| Compound | Space group | System | Functional | Remark | Result | observed |
|---|---|---|---|---|---|---|
| hcp Rh | P63/mmc | - | DFT-PBE | - | mass per unit volume 12.12 g/cm3; cohesive energy 5.69 eV/atom; DOS at the Fermi level 1.69 per eV per atom | Rh (Fm-3m): density 12.44 g/cm³ (at STP), cohesive energy 5.98 eV per atom (heat of sublimation) |
| Cs1 H1 Se1 Si1 (110) | P2₁/m, monoclinic | - | r2SCAN+rVV10 | perhaps lowered by a distortion | surface energy σ 0.35 J m-2 | - |
| La3 Tl1 | Pm3̄m, cubic | - | DFT-PBE | - | magnetic moment 0.00 μB/atom | - |
| Ba1 N2 Sn2 | P3̄m1, trigonal | - | r2SCAN+rVV10 | - | magnetic moment 0.00 μB/atom | - |
| Pd3 Rb2 Sb1 (101̄1) | R3̄m, rhombohedral | alternate slab termination | DFT-r2SCAN | - | surface energy σ 0.40 J m-2 | - |
| LaPtIn | P-62m | (11-21) surface | RPBE | - | hydrogen adsorption energy calculated with the RPBE functional -0.26 eV | - |
| C2 Gd2 I1 Sc1 (0001) | P3̄m1, trigonal | alternate slab termination | DFT-r2SCAN | may be polar | surface energy σ 0.97 J m-2 | - |
| Bi1 Rh1 Te1 | P2₁/c, monoclinic | - | r2SCAN+rVV10 | - | ΔHf -0.42 eV/atom | - |
| AcPdAlSi2 | I4mm | (100) surface | DFT-r2SCAN | - | workfunction 3.68 eV | - |
| Cd1 Se1 (100) | Fm3̄m, cubic | - | DFT-r2SCAN | - | workfunction 5.15 eV | - |
| Hf1 Pd1 (111) | Pmma, orthorhombic | - | r2SCAN+rVV10 | - | surface energy σ 1.84 J m-2 | - |
| Ir1 Ru1 | Pmma, orthorhombic | - | DFT-r2SCAN | - | ΔHf -0.05 eV/atom | - |
| BeAl2O4 | P-3m1 | - | DFT-r2SCAN | - | bulk modulus 226 GPa | BeAl2O4 (Pnma): bulk modulus 242 GPa (high-pressure X-ray diffraction) |
| P1 Pt2 Rh4 | P4/mmm, tetragonal | - | DFT-r2SCAN | - | magnetic moment 0.00 μB/atom | - |
| TlSi2P3 | P-4m2 | - | r2SCAN+rVV10 | - | atomic volume 20.8 Å³/atom | - |
| Cu2 Sb1 | P4/nmm, tetragonal | - | DFT (LDA) | - | ΔHf 0.02 eV/atom | formation enthalpy -12 kJ/mol (thermochemical compilation) |